Simulation summary

compound, space group, theory, result, lab value
L12 MnPt3, Pm-3m, r2SCAN, largest site-resolved magnetic moment 4.06 Bohr magnetons; net magnetization 0.89 T; magnitude of the spin polarisation of the Fermi-level density of states 22 %; E(lowest non-FM order) − E(FM) 29 meV per magnetic atom, "ordered moment = 3.6 μB (Cu3Au type, for Mn, 77 K, atomically ordered), saturation magnetisation = 0.5 T (AuCu3 type, 293 K)"
monoclinic Ba2Ir3O8, No. 12, r2SCAN, largest site-resolved magnetic moment 0.48 Bohr magnetons; net magnetization 0.18 T, -
trirutile nickel tantalate, -, r2SCAN, largest site-resolved magnetic moment 1.66 Bohr magnetons; net magnetization 0.00 T; E(lowest non-FM order) − E(FM) -7 meV per magnetic atom, "ordered moment = 1.93 μB (for Ni, at 2 K, by neutron diffraction, on a powder)"
cubic O6Sc3V, No. 206, r2SCAN+U, largest site-resolved magnetic moment 1.58 Bohr magnetons; net magnetization 0.00 T; E(lowest non-FM order) − E(FM) -1 meV per magnetic atom, -
orthorhombic BGaMn, No. 63, r2SCAN, largest site-resolved magnetic moment 2.81 Bohr magnetons; net magnetization 0.00 T; magnitude of the spin polarisation of the Fermi-level density of states 0.00 %; E(lowest non-FM order) − E(FM) -118 meV per magnetic atom, -
orthorhombic H4MnPd5, No. 65, r2SCAN, largest site-resolved magnetic moment 3.98 Bohr magnetons; net magnetization 0.00 T; magnitude of the spin polarisation of the Fermi-level density of states 0.00 %; E(lowest non-FM order) − E(FM) -12 meV per magnetic atom, -
Y3Co4, Immm, r2SCAN, largest site-resolved magnetic moment 1.54 Bohr magnetons; net magnetization 0.00 T; magnitude of the spin polarisation of the Fermi-level density of states 0.00 %; E(lowest non-FM order) − E(FM) -48.6 meV per magnetic atom, -
rhombohedral Co4GeMn3, No. 166, r2SCAN, largest site-resolved magnetic moment 3.12 Bohr magnetons; net magnetization 1.65 T; magnitude of the spin polarisation of the Fermi-level density of states 96 %; E(lowest non-FM order) − E(FM) 13 meV per magnetic atom, -
spinel cobalt(II) chromite, No. 227, r2SCAN+U, largest site-resolved magnetic moment 2.48 Bohr magnetons; net magnetization 0.48 T; E(lowest non-FM order) − E(FM) -50 meV per magnetic atom, "saturation moment per atom = 0.0257 μB (spinel, 4 K)"
orthorhombic MnO4Sn, No. 65, r2SCAN+U, largest site-resolved magnetic moment 2.65 Bohr magnetons; net magnetization 0.00 T; E(lowest non-FM order) − E(FM) -4 meV per magnetic atom, -
Sr2CoRuO6, C2/m, r2SCAN+U, largest site-resolved magnetic moment 2.92 Bohr magnetons; net magnetization 0.00 T; E(lowest non-FM order) − E(FM) -66 meV per magnetic atom, -
NH4Fe(SO4)2, R3, r2SCAN+U+rVV10, largest site-resolved magnetic moment 4.07 Bohr magnetons; net magnetization 0.00 T; E(lowest non-FM order) − E(FM) -4 meV per magnetic atom, -